DFT results

PET-OMat-S (machine-learned potential) predicts that palladium monosilicide [Pm-3m] has a G_Hill of 16.83 GPa, a Hill-averaged Young's modulus of 48.84 GPa, a stiffness matrix element C11 of 185.8 GPa, a stiffness matrix element C12 of 156.1 GPa, a stiffness matrix element C44 of 18.32 GPa and a Poisson's ratio from the Hill-averaged bulk and shear moduli of 0.451.
PET-OMat-S (machine-learned potential) predicts that nitinol [P4/mmm] (remark: without LO-TO splitting) has a highest Γ-point phonon frequency of 203 1/cm.
DFT (PBEsol) gives AuAg2CuIn12 [Pmm2] a N(E) within ~0.4 eV of EF of 0.348 states/eV per atom.
DFT (PBE) predicts that ZrNbO4 [P-4m2] has an atomic volume of 11 Å3/atom.
DFT (PBEsol) gives CsCl-type AgLa [Pm-3m] (-1% biaxial strain in the (001) plane) a N(E) within ~0.2 eV of EF of 1.073 states/eV per atom and a mean carrier speed at the Fermi energy of 4.478 10⁵ m/s.
r2SCAN meta-GGA gives CdZn2S3 [P3m1] a harmonic mean of the directional hole effective masses of 0.559 m_e.
DFT (PBEsol) gives Ga3PAs2 [P3m1] (P3m1 order with 17% unlike pairs) a heat of formation of -0.3 eV atom⁻¹.
PET-OMat-S (machine-learned potential) gives C11b niobium disilicide (+0.5% biaxial strain in the (001) plane) an E_strain of 0.767 meV/atom and an average in-plane stress (tensile positive) of 1.643 GPa.
PET-MAD-S 1.6 (machine-learned potential) predicts that W2Mo2BP [P21] has a G_Hill of 130.0 GPa, a Hill-averaged Young's modulus of 334.7 GPa, a Poisson's ratio from the Hill-averaged bulk and shear moduli of 0.287, a vL (polycrystal) of 6.060 km/s, a polycrystalline transverse sound velocity of 3.311 km/s and a Debye temperature from elastic constants of 455.8 K.
DFT (PBE) predicts that calcium metavanadate [C2/m] has a minimum first-shell distance around Ca of 2.347 Å and a longest Ca–neighbour distance in the first coordination sphere of 2.376 Å.
DFT-LDA gives TiPdSi2 [P21/m] (+1.2% biaxial strain in the (100) plane) a calculated electronic band gap of 0.0 eV.
DFT (PBE) predicts that scandium oxide [R-3c] has an atomic volume of 12 Å3/atom. Experiment gives Sc2O3 (Ia-3) a volume of 11.80 Å³/atom (diffraction).
PET-OMAD-S (machine-learned potential) predicts that tantalum pentoxide [I4/mmm] (at 2 GPa) has an atomic volume of 19 Å3/atom. As measured, Ta2O5 (Pmmm) at ambient pressure has a volume of 12.73 Å³/atom (diffraction).
DFT-LDA predicts that an atomically thin sheet of BiAs5Se2Te7 (on the lattice of BiSb5Se2Te7) has an ionization potential (IP) of 5.5 eV.
vdW-DF2 predicts that Cu2GaAlS4 [I-4] (+2.25% biaxial strain in the (001) plane, other dimensions held) has a calculated electronic band gap of 0.6 eV.
r2SCAN meta-GGA gives CrNiSe2 [P-3m1] a net magnetic moment μ of 0.5 μB per atom.
DFT-LDA predicts that Cd5S2SeTe2 [R3m] (-0.75% uniaxial strain along [0001]) has an E_strain of 0.296 meV/atom and a uniaxial stress σ (positive in tension) of -0.450 GPa.
PET-MAD-S 1.6 (machine-learned potential) gives NiCu4 [C2/m] (+0.5% biaxial strain in the (100) plane) an E_strain of 0.387 meV/atom and an average in-plane stress (tensile positive) of 1.124 GPa.
PBE0@PBE predicts that CdZnS2 [P3m1] (+1.2% biaxial strain in the (10-10) plane) has a calculated electronic band gap of 2.8 eV.
r2SCAN meta-GGA predicts that ScAlO3 [Cm] (remark: doubtful) has an electron effective mass of 1.65 m_e.
DFT (PBE) gives tetragonal Nb4N3 a N(E) within ~0.2 eV of EF of 0.388 states/eV per atom.
DFT-LDA gives GeSb2Se2Te2 [R3m] an atomic volume of 27 Å3/atom.
DFT-LDA gives InSbSeTe2 [R3m] an atomic volume of 28 Å3/atom.
PBE+D3(BJ) predicts that Ba3Ca2Bi3 [P-4m2] has a heat of formation of -0.6 eV atom⁻¹.